First-principles data

1. Ge3 Si7 Sn2 [Cm, no. 8], uniaxial strain ε = -1.5% along [001]: GFN1-xTB (tight binding) volume 23.7 Å³/atom
2. ordered Sn₀.₂Si₀.₈C [I4̄, no. 82]: AM05 (remark: doubtful: it includes the strain energy of another functional's geometry) energy of formation -0.02 eV/atom
3. Pb1 S2 Zn1 [R3m, no. 160]: DFT (LDA) calculated smallest direct gap 1.455 eV
4. B1 O4 P1 [I222, no. 23], uniaxial strain ε = +1.5% along [100]: PBE+D3(BJ) calculated band gap 5.81 eV
5. B1 Cu1 S2 [R3m, no. 160]: PET-OMat-S (machine-learned potential) elastic constant C11 82.81 GPa, elastic constant C12 101.9 GPa, elastic constant C13 69.85 GPa, elastic constant C33 231.7 GPa, elastic constant C44 36.36 GPa
6. F4 Fe1 In1 [C2/c, no. 15]: PBE+U lattice constant a 13.42 Å, lattice constant b 5.193 Å, lattice constant c 5.635 Å, β of the conventional cell 105.0 °
7. Al1 Mn1 Rh1 Ta1 [F4̄3m, no. 216]: PET-OMat-S (machine-learned potential) lowest optical phonon at the zone centre (negative if imaginary) 174.9 cm⁻¹
8. ordered V₃Sn₀.₅Ge₀.₅ [P6̄m2, no. 187]: optB86b-vdW density of states within about 0.2 eV of the Fermi level 1.244 states/eV per atom
9. Al2 Ga2 N5 Y1 [Cm, no. 8]: DFT-PBE (remark: doubtful) hole mass (harmonic mean over directions) 0.677 m_e
10. ordered Ba₀.₇₅Sr₀.₂₅Si₂ [R32, no. 155], (112̄0) biaxial strain, ε∥ = +1.6%, ε⊥ = 0: DFT-PBEsol mean distance to the nearest neighbour 2.730 Å, shortest distance from Sr to its first shell of neighbours 3.291 Å, longest distance from Sr to its first shell of neighbours 3.374 Å
11. Co4N [Pm-3m]: r²SCAN+rVV10 density of states within about 0.2 eV of the Fermi level 0.959 states/eV per atom, spin polarisation near the Fermi level -78.78 %, largest spin moment on one atom 2.076 μB; vs experimental value: Co4N (Pm-3m): ordered moment 1.75 μB (film, for Co, 17 K, polarised neutron reflectivity at 0.5 T)
12. Al3 Ga3 N8 Y2 [Pm, no. 6]: DFT-PBEsol hole mass (harmonic mean over directions) 1.816 m_e
13. Fe1 Nb1 O6 Sn2 [Amm2, no. 38]: PET-OMat-S (machine-learned potential) volume 13.9 Å³/atom
14. Se1 Sn1 Te1 Zn1 [R3m, no. 160]: DFT (LDA) lowest optical phonon at the zone centre (negative if imaginary) 45.81 cm⁻¹
15. KSrCO3F [P-6m2], -0.75% uniaxial strain along [0001]: DFT-PBE energy relative to the unstrained cell 0.264 meV/atom, uniaxial stress, positive in tension -0.675 GPa
16. Mn4 S1 Se1 Te2 [R3m, no. 160]: DFT-PBE largest spin moment on one atom 4.385 μB